First-principles data

CdS (space group No. 186)
functional: PBEsol
calculated band gap: 1.05 eV
experiment: CdS (phase not stated): band gap = 2.42 eV (direct, bulk)

TiS (space group No. 129)
functional: CHGNet 0.3.0 (machine-learned potential)
remark: doubtful: it relaxed to a cell whose proportions differ from the given one's by over 8%
isotropic shear modulus μ (Hill approximation): 18.83 GPa
aggregate Young's modulus Y (VRH): 49.73 GPa
elastic modulus C11: 123.8 GPa
elastic modulus C12: 54.96 GPa
elastic modulus C13: 17.35 GPa
elastic modulus C33: 49.06 GPa

AlBP2 (space group No. 156)
functional: PBEsol
remark: without LO-TO splitting
highest optical phonon frequency at Γ: 694 cm⁻¹

AlP (space group No. 216), keeping the AlAs lattice
functional: PBEsol+D3(BJ)
calculated minimum direct band gap: 2.498 eV
experiment: unstrained AlP (zincblende, F-43m): smallest direct gap = 3.58 eV (300 K)

In2AlP2As (space group No. 119)
functional: vdW-DF-C09
hole conductivity effective mass (directional harmonic mean): 0.165 m_e

TiTaRe2 (space group No. 99)
functional: r²SCAN
N(E) within ~0.2 eV of EF: 0.470 states/eV per atom
Fermi velocity averaged over the Fermi surface: 5.554 10⁵ m/s

InP, [111] axis strained uniaxially by +2%
functional: PBEsol on HSE06 bands+SOC
300 K electron mobility averaged over x, y and z: 3875 cm²/(V s)
electron mobility parallel to the applied stress at room temperature: 4030 cm²/(V s)
electron mobility μe at room temperature averaged over directions normal to the stress axis: 3797 cm²/(V s)
one-third of the trace of the hole mobility tensor at room temperature: 206.2 cm²/(V s)
hole mobility along the stress direction at room temperature: 89.98 cm²/(V s)
mean transverse hole mobility μh (⊥ loading axis, T = 300 K): 264.2 cm²/(V s)
experiment: unstrained InP (F-43m): electron mobility = 5400 cm²/(V s) (300 K, handbook's upper value for pure samples); unstrained InP (cubic, F-43m): hole mobility = 150 cm²/(V s) (300 K)

MoSi2C3 (space group P3m1)
functional: PET-OMat-S (machine-learned potential)
isotropic shear modulus μ (Hill approximation): 102.5 GPa
aggregate Young's modulus Y (VRH): 263.6 GPa
elastic modulus C11: 363.5 GPa
elastic modulus C12: 121.6 GPa
elastic modulus C13: 110.1 GPa
elastic modulus C33: 434.3 GPa

Al2AsP (space group No. 115)
functional: PBE
volume: 22.2 Å^3/atom

NaAlGa (space group No. 129), keeping the NaAlSi lattice
functional: r²SCAN
calculated band gap: 0.00 eV

tetragonal PtS, [001] axis strained uniaxially by -1.5%
functional: r²SCAN
volume: 18.7 Å^3/atom
experiment: unstrained PtS (P42/mmc): volume = 18.36 Å³/atom (diffraction)

gamma-MoC (space group P-6m2), at 20 GPa
functional: CHGNet 0.3.0 (machine-learned potential)
volume: 10.0 Å^3/atom